First-principles data

CHGNet 0.3.0 (machine-learned potential) gives A15 Mo3Al in Pm-3n, No. 223 (+0.75% (111) biaxial strain) a strain energy of 0.875 meV atom⁻¹ and an average in-plane normal stress (+ tensile, − compressive) of 1.184 GPa.
hybrid DFT (HSE06) gives Pt2Ge2TeSe in P21, No. 4 a calculated Eg of 0.56 eV.
PET-MAD-S 1.6 (machine-learned potential) gives TiPt2Al in P4/mmm (-2% biaxial strain in the (001) plane) a strain energy of 11.04 meV atom⁻¹ and an average in-plane normal stress (+ tensile, − compressive) of -6.192 GPa.
DFT (LDA) predicts that HfZr5GaSb2 in Amm2 has a density of states within about 0.2 eV of the Fermi energy of 0.357 states/eV per atom.
optB88-vdW predicts that inverse Heusler Mn2CoSi in F-43m has a density of states within about 0.2 eV of the Fermi energy of 0.774 states/eV per atom, a Fermi-surface average of vF of 1.350 10⁵ m/s, a spin polarisation near the Fermi level of 98.84 % and a maximum local spin moment of 2.653 μ_B.
PET-MAD-S 1.6 (machine-learned potential) gives In2AlAs3 in I4/mmm, No. 139 a shear modulus (VRH average) of 37.56 GPa, an isotropic Young's modulus in the Voigt–Reuss–Hill (VRH) scheme of 95.56 GPa, a second-order elastic constant C11 of 117.0 GPa, a second-order elastic constant C12 of 61.59 GPa, a second-order elastic constant C13 of 31.91 GPa and a second-order elastic constant C33 of 144.3 GPa.
AM05 gives Sn5GeN8 in R-3m a volume per atom of 12.7 Å³/atom.
DFT (r2SCAN) predicts that cubic BaFeO3 (uniaxial strain ε = +2.4% along [111]) has a lattice parameter a of 3.961 Å, a volumetric mass density of 6.447 g/cc, an average nearest-neighbour interatomic distance of 2.139 Å, a minimum first-shell distance around Fe of 1.981 Å, a distance from Fe to its farthest first-shell neighbor of 1.981 Å and a mean strain normal to the load axis of -0.453 %. Experiment gives unstrained BaFeO3 (cubic perovskite, Pm-3m) a = 3.97 Å (powder). Experiment gives unstrained BaFeO3 (perovskite type) a density of 6.303 g/cm³ (X-ray cell volume).